Computed values

HSE06+D3 predicts that C18H10Cl2O2S2 (P-1) (+0.75% uniaxial strain along [100]) has a V/N of 11.5 Å³/atom. Measurements on unstrained C18H10Cl2O2S2 (P-1) find a volume of 11.20 Å³/atom (130 K, diffraction). LAK gives anatase TiO2 (I41/amd) a V/N of 11.7 Å³/atom. Experiment gives it a volume of 11.36 Å³/atom (diffraction). PBEsol gives monoclinic NiIr2Se4 (C2/m) (uniaxial [001] strain of -1.6%) a V/N of 17.6 Å³/atom. r2SCAN+rVV10 predicts that orthorhombic C2H6Cl5TaTe (Cmc21) (at p = 1 GPa) has a V/N of 16.2 Å³/atom. When C2H6Cl5TaTe (Cmc21) at ambient pressure is measured, the volume is 17.25 Å³/atom (100 K, diffraction). SevenNet-0 (machine-learned potential) predicts that orthorhombic NbMo6Cr (Cmmm) has a V/N of 15.8 Å³/atom. PBEsol predicts that bcc Sn (Im-3m) has a V/N of 26.0 Å³/atom. Measurements on Sn (I41/amd) find a volume of 27.06 Å³/atom (298 K, diffraction). PBEsol gives orthorhombic Al8N2P4SbAs (Amm2) (uniaxial [001] strain of -0.75%) a V/N of 18.3 Å³/atom. PET-OMat-S (machine-learned potential) gives cubic In7Te (Fm-3m) (uniaxial [111] strain of +0.8%) a V/N of 29.0 Å³/atom. TPSS predicts that ZrMoN2 (P-6) has a V/N of 11.8 Å³/atom. LDA predicts that tetragonal BaO2 (I4/mmm) has a V/N of 15.7 Å³/atom. In experiments on it, the volume is 16.33 Å³/atom (diffraction). SevenNet-0 (machine-learned potential) predicts that Ba3SnTe4 (Pmm2) has a V/N of 42.1 Å³/atom. r2SCAN+D3(BJ) gives SnV2S5Te (P3m1) (+0.5% biaxial strain in the (0001) plane) a V/N of 20.4 Å³/atom. PBEsol predicts that cubic cadmium selenide (Fm-3m) (uniaxial [001] strain of +0.75%) has a V/N of 22.3 Å³/atom. In experiments on unstrained CdSe (P63mc), the volume is 28.05 Å³/atom (diffraction). r2SCAN gives rhombohedral TiWCo9Cu (R3m) (uniaxial [1-100] strain of -0.75%) (remark: doubtful) a V/N of 11.3 Å³/atom. r2SCAN predicts that hexagonal Mg3RuPd2Si3 (P-62m) has a V/N of 15.2 Å³/atom. PBEsol gives CaPbSn2O6 (Fm-3m) a V/N of 13.3 Å³/atom. r2SCAN gives K2PdF3I (Amm2) a V/N of 21.4 Å³/atom. rev-vdW-DF2 gives D022 NbAl3 (I4/mmm) a V/N of 16.0 Å³/atom. SCAN+rVV10 gives Mg2HfAl (P4/mmm) a V/N of 19.2 Å³/atom. MACE-MPA-0 (machine-learned potential) predicts that rhombohedral ordered Sn0.6Si0.4 (R-3m) (biaxial ε_∥ = -1%, (0001) plane) has a V/N of 28.6 Å³/atom. PBEsol gives tetragonal Ti4RuCo4Ni (P4/mmm) a V/N of 12.4 Å³/atom. optB86b-vdW predicts that tetragonal PtPdCuGa (P4mm) has a V/N of 14.0 Å³/atom. LDA predicts that tetragonal ordered SnS0.5Te0.5 (P4/mmm) has a V/N of 26.8 Å³/atom. PBEsol gives body-centered cubic strontium (biaxial ε_∥ = -0.75%, (111) plane) a V/N of 50.4 Å³/atom. Experimentally, unstrained Sr (Fm-3m) has a volume of 56.32 Å³/atom (diffraction). PBEsol gives V3Cr4 (R-3) (-0.5% uniaxial strain along [0001]) a V/N of 11.8 Å³/atom. rev-vdW-DF2 gives SnTe (Pnma) (+1.6% biaxial strain in the (100) plane) a V/N of 33.0 Å³/atom. In experiments on unstrained SnTe (Fm-3m), the volume is 31.55 Å³/atom (diffraction). rev-vdW-DF2 predicts that monoclinic HfZr2S3Te3 (Cm) (biaxial ε_∥ = +1.2%, (001) plane) has a V/N of 26.8 Å³/atom. LDA gives tetragonal PbHg2SeTe2 (I4/mmm) a V/N of 26.8 Å³/atom. GAM gives MoIrCo5Al (Amm2) a V/N of 11.8 Å³/atom. SevenNet-0 (machine-learned potential) predicts that cubic perovskite BTO has a V/N of 13.1 Å³/atom. In experiments on BaTiO3 (Pm-3m), the volume is 13.61 Å³/atom (diffraction). optB88-vdW gives Cd5HgO6 (C2/m) (+1.6% biaxial strain in the (001) plane) a V/N of 13.6 Å³/atom. r2SCAN+rVV10 gives monoclinic CdPb2O2Cl2 (C2/m) a V/N of 21.5 Å³/atom.